Calculated properties

Nb2AlSb3 (space group P-4m2) | r²SCAN | a-axis length: 3.834 Å | unit-cell edge length c: 8.363 Å | density ρ: 7.808 g/cm3 | mean nearest-neighbour (NN) spacing: 2.835 Å
C54 titanium disilicide (space group Fddd), -1.2% uniaxial strain along [100] | r²SCAN | a-axis length: 4.719 Å | b-axis lattice constant: 8.231 Å | unit-cell edge length c: 8.548 Å | density ρ: 4.163 g/cm3 | mean nearest-neighbour (NN) spacing: 2.526 Å | shortest Si nearest-neighbour distance: 2.516 Å [expt.: TiSi2 (Fddd): a = 4.8, b = 8.268, c = 8.552 Å (diffraction, on the paper's own axes); unstrained TiSi2 (Fddd): density 4 g/cm³ (300 K)]
hexagonal-diamond Ge (space group P63/mmc), +1.2% biaxial strain in the (11-20) plane | r²SCAN | a-axis length: 4.027 Å | unit-cell edge length c: 6.680 Å | density ρ: 5.183 g/cm3 | mean nearest-neighbour (NN) spacing: 2.462 Å | shortest Ge nearest-neighbour distance: 2.462 Å | maximum first-shell bond length around germanium: 2.493 Å [expt.: Ge (P63/mmc): a = 3.986, c = 6.577 Å (nanostructure, synchrotron X-ray diffraction); unstrained Ge (Fd-3m): density 5.323 g/cm³ (at STP)]
BSi2P (space group I-42d) | HSE | a-axis length: 4.957 Å | unit-cell edge length c: 9.847 Å | density ρ: 2.689 g/cm3 | mean nearest-neighbour (NN) spacing: 2.081 Å | shortest B nearest-neighbour distance: 2.011 Å | maximum first-shell bond length around boron: 2.011 Å
anduoite (ruthenium diarsenide), +1% uniaxial strain along [001] | r²SCAN | a-axis length: 5.418 Å | b-axis lattice constant: 6.201 Å | unit-cell edge length c: 3.031 Å | density ρ: 8.183 g/cm3 | mean nearest-neighbour (NN) spacing: 2.456 Å | shortest As nearest-neighbour distance: 2.456 Å [expt.: RuAs2 (Pnnm): a = 5.428, b = 6.183, c = 2.969 Å (diffraction, on the paper's own axes); unstrained RuAs2 (anduoite (marcasite type), Pnnm): density 8.25 g/cm³]
cesium zirconium chloride (Cs2ZrCl6) (space group P-3m1) | HSE | a-axis length: 7.416 Å | unit-cell edge length c: 6.229 Å | density ρ: 3.188 g/cm3 | mean nearest-neighbour (NN) spacing: 2.748 Å | shortest Zr nearest-neighbour distance: 2.472 Å | maximum first-shell bond length around zirconium: 2.472 Å [expt.: Cs2ZrCl6 (cubic, Fm-3m): density 3.33 g/cm³]
Rb2CaThO4 (space group P2/m), +3.6% biaxial strain in the (010) plane | r²SCAN | a-axis length: 6.396 Å | b-axis lattice constant: 3.603 Å | unit-cell edge length c: 7.093 Å | density ρ: 5.404 g/cm3 | mean nearest-neighbour (NN) spacing: 2.519 Å | shortest Th nearest-neighbour distance: 2.309 Å
Sn2As2Te5 (space group P-3m1), +1% biaxial strain in the (0001) plane | r2SCAN+rVV10 | a-axis length: 4.270 Å | unit-cell edge length c: 17.07 Å | density ρ: 6.317 g/cm3 | mean nearest-neighbour (NN) spacing: 2.986 Å | shortest Te nearest-neighbour distance: 2.858 Å | maximum first-shell bond length around tellurium: 3.138 Å
Ba2CaSnTe4 (space group P2/m) | r²SCAN | a-axis length: 8.244 Å | b-axis lattice constant: 4.752 Å | unit-cell edge length c: 8.262 Å | density ρ: 5.133 g/cm3 | mean nearest-neighbour (NN) spacing: 3.311 Å | conventional-cell β: 109.3 degrees
D022 VNi3 | r²SCAN | a-axis length: 3.489 Å | unit-cell edge length c: 7.135 Å | density ρ: 8.682 g/cm3 | mean nearest-neighbour (NN) spacing: 2.467 Å [expt.: a = 3.542, c = 7.173 Å (D022)]
Mg2AuGaSe4 (space group I-42m), at 4 GPa | HSE | a-axis length: 5.858 Å | unit-cell edge length c: 11.14 Å | density ρ: 5.481 g/cm3 | mean nearest-neighbour (NN) spacing: 2.439 Å | shortest Mg nearest-neighbour distance: 2.512 Å | maximum first-shell bond length around magnesium: 2.512 Å
NbMnRuIr (space group F-43m), -0.5% biaxial strain in the (111) plane | r²SCAN | a-axis length: 6.208 Å | density ρ: 12.25 g/cm3 | mean nearest-neighbour (NN) spacing: 2.683 Å | shortest Ir nearest-neighbour distance: 2.683 Å | maximum first-shell bond length around iridium: 2.703 Å | out-of-plane strain ε⊥ for the (111) orientation: 0.371 %
GeSi5 (space group Imm2), -2.25% uniaxial strain along [010] | r²SCAN | a-axis length: 3.877 Å | b-axis lattice constant: 11.35 Å | unit-cell edge length c: 5.513 Å | density ρ: 2.917 g/cm3 | mean nearest-neighbour (NN) spacing: 2.342 Å | shortest Ge nearest-neighbour distance: 2.383 Å
GaAl5PAs5 (space group P3m1), -2.4% biaxial strain in the (0001) plane | r²SCAN | a-axis length: 3.884 Å | unit-cell edge length c: 19.86 Å | density ρ: 3.905 g/cm3 | mean nearest-neighbour (NN) spacing: 2.402 Å | shortest P nearest-neighbour distance: 2.376 Å | maximum first-shell bond length around phosphorus: 2.378 Å
MgCdGe2As4 (space group I-4), at 1 GPa | HSE | a-axis length: 5.946 Å | unit-cell edge length c: 11.14 Å | density ρ: 4.907 g/cm3 | mean nearest-neighbour (NN) spacing: 2.477 Å | shortest As nearest-neighbour distance: 2.429 Å | maximum first-shell bond length around arsenic: 2.642 Å
NbW4Mo (space group C2/m), at 2 GPa | r²SCAN | a-axis length: 9.526 Å | b-axis lattice constant: 4.498 Å | unit-cell edge length c: 5.491 Å | density ρ: 15.95 g/cm3 | mean nearest-neighbour (NN) spacing: 2.741 Å | shortest Nb nearest-neighbour distance: 2.746 Å